With PBEsol, we obtain for In2MgS2Se2 in C2 (remark: without LO-TO splitting) a top optical phonon of 333 cm-1. Calculations on mercuric cyanamide (HgCN2) in P21/c (external pressure of 2 GPa) with r2SCAN+rVV10 (remark: doubtful) yield a mean electron mass of 1.34 m_e. Calculations on CuInSn in R-3m with LDA (remark: doubtful: it includes the strain energy of another functional's geometry) yield an energy of formation of 0.05 eV/atom. Calculations on FeH6LiNa2 in P-3m1 (120° spin spiral) with vdW-DF-cx yield a largest spin moment on one atom of 1.087 μB and an energy relative to the parallel start of 2.494 meV per Fe atom. Experimentally, Cl6K2Pu (C2/m) has b = 7.611 Å (powder X-ray diffraction, on the paper's own axes). With PBEsol, we obtain for Cl6K2Pu in C2/m a lattice constant a of 12.62 Å, a lattice constant b of 7.158 Å, a lattice constant c of 7.363 Å, a density of 3.289 g/cm³, a mean distance to the nearest neighbour of 2.691 Å and a β of the conventional cell of 125.7 °. Calculations on BiInLaSe4Tl in P2/m with PET-MAD-S 1.6 (machine-learned potential) yield an energy of formation of -1.03 eV/atom. With PBEsol, we obtain for CCr2Mo in Cmcm a density of states within about 0.2 eV of the Fermi level of 0.720 states/eV per atom. With r2SCAN, we obtain for Pt4Sc3Zn2 in C2/m an energy of formation of -1.07 eV/atom.